According to r2SCAN meta-GGA, AuNiF4 [Cmmm, No. 65] has a magnetic moment of 0.17 μB per atom.
At the GGA-PBE level, 6H-SiC [P63mc] (+3.6% shear strain between [11-20] and [0001]) shows an average nearest-neighbor distance ⟨dNN⟩ of 1.885 angstrom, a minimum distance from Si to its nearest neighbors of 1.884 angstrom and a distance from silicon to the furthest atom in its first coordination sphere of 1.909 angstrom.
At the GGA-PBE level, HfVC [Pnma, No. 62] shows a mass per unit volume of 9.503 g/cm3, an average nearest-neighbor distance ⟨dNN⟩ of 2.113 angstrom, a lattice parameter along the a axis of 10.80 angstrom, a b-axis lattice constant of 3.107 angstrom, a cell parameter along the c axis of 5.029 angstrom and a V-site bond length averaged over the 3 nearest neighbours of 2.034 angstrom.
At the GW (G₀W₀@PBE) level, YScIn2N4 [Cm, No. 8] shows a calculated minimum direct band gap of 1.803 eV.
According to vdW-DF2, Ba3Hf2SnO9 [P4/mmm, No. 123] has a formation energy from the elements of -3.41 eV/atom.
According to GGA-PBEsol, a two-dimensional crystal of W3S4Se2 (uniaxial strain of +3% parallel to the shortest primitive vector) (remark: doubtful) has an ionization energy of 5.31 eV.
At the GGA-PBEsol level, Ca2OsO4 [Cmce, No. 64] (remark: doubtful) shows a formation energy from the elements of -2.16 eV/atom.
At the SevenNet-0 (machine-learned potential) level, LaBiAl2O6 [P4/mmm, No. 123] shows a stiffness matrix element C44 of 121.5 GPa.
At the GGA-PBE level, PtCuSn2 [Pnnm, No. 58] ((001) in-plane biaxial strain of -1.5%) shows a mean atomic volume of 19.7 A^3/atom.
At the GGA-PBEsol level, InGa2Bi3 [I-4m2, No. 119] ((001) in-plane biaxial strain of +3%) shows a calculated VBM–CBM gap of 0.00 eV.
Experimentally, HgSe (F-43m) has a volume of 27.98 Å³/atom (diffraction). According to PET-OMat-S (machine-learned potential), mercury selenide [P3221, No. 154] has a mean atomic volume of 29.3 A^3/atom.
At the DFT-LDA level, SnZn3O4 [Cm, No. 8] shows a calculated VBM–CBM gap of 0.76 eV.
At the WC level, Ag2CoAl [P4/mmm, No. 123] (remark: doubtful) shows an average DOS within approximately ±0.2 eV of the Fermi level of 0.572 states/eV per atom.
At the r2SCAN meta-GGA level, InSbSe3 [R3m, No. 160] (at 2 GPa) shows an average DOS within approximately ±0.2 eV of the Fermi level of 0.365 states/eV per atom.
According to DFT-LDA, SnGeSi2O8 [P1] has a conduction-band effective mass of 0.55 m0.
According to rVV10, InB2N3 [Fmm2] has a formation energy from the elements of -0.56 eV/atom.